Calculated properties

Task: estimate the r²SCAN+U result for monoclinic CoRb₃F₆ (C2/m).
Answer: ρ 3.92 g/cc and signed distance to the hull of all other phases (positive above) -14 meV/atom

Task: estimate the HSE result for CsLiLu2O4 (R-3m).
Answer: total magnetic moment per atom 0.00 μ_B/atom

Task: estimate the r²SCAN result for orthorhombic Sn₃IrRh₂Ta₃ (Imm2).
Answer: total magnetic moment per atom 0.00 μ_B/atom

Task: estimate the r²SCAN result for CeAu2Cd (Fm-3m).
Answer: formation energy from the elements -0.66 eV/atom

Task: estimate the r²SCAN result for tetragonal Mn₂NdGe₂ (I4/mmm).
Answer: ρ 6.98 g/cc, signed distance to the hull of all other phases (positive above) -132 meV/atom and density of states at the Fermi energy 0.45 per eV per atom

Task: estimate the GGA-PBE result for orthorhombic Cr₂VSi₆ (C222).
Answer: ρ 4.90 g/cc, signed distance to the hull of all other phases (positive above) 19 meV/atom, energy of cohesion 4.94 eV/atom and density of states at the Fermi energy 0.47 per eV per atom

Task: estimate the r²SCAN+rVV10 result for cubic MoAg₂O₄.
Answer: total magnetic moment per atom 0.00 μ_B/atom

Task: estimate the r²SCAN+U result for trigonal Fe₂PbSi₂O₈ (P3̄).
Answer: formation energy from the elements -2.27 eV/atom

Q: What does r²SCAN linear response, Monte Carlo give for Ca3CuO2F4 (P4/mmm)?
A: The Néel temperature from linear-response theory is 170 K.

Q: What does r²SCAN+U give for Co4Cr16O39 (Pmm2) (remark: the magnetic order is undecided)?
A: The total magnetic moment per atom is 0.47 μ_B/atom.

Task: estimate the GGA-PBE result for cubic LaB₃C₃ (Pm3̄n) (non-spin-polarized).
Answer: incompressibility 248 GPa

Q: What does r²SCAN give for hexagonal Ru₃Ti₃Ge₂Si (P6̄2m)?
A: The total magnetic moment per atom is 0.00 μ_B/atom.

Q: What does r²SCAN give for hexagonal Ti₃MgC₂ (P6₃/mmc)?
A: The incompressibility is 127 GPa.

Task: estimate the r²SCAN result for TaC (P63/mmc).
Answer: average volume per atom 11.3 Å3/atom
When TaC (Fm-3m) is measured, the volume is 11.04 Å³/atom (diffraction).

Q: What does r²SCAN give for orthorhombic CoMn₂Ge₂ (Amm2)?
A: The ρ is 7.24 g/cc, the energy of cohesion is 3.94 eV/atom and the density of states at the Fermi energy is 0.458 per eV per atom.

Q: What does r²SCAN give for orthorhombic Ta₂As (Pnma)?
A: The average volume per atom is 16.8 Å3/atom.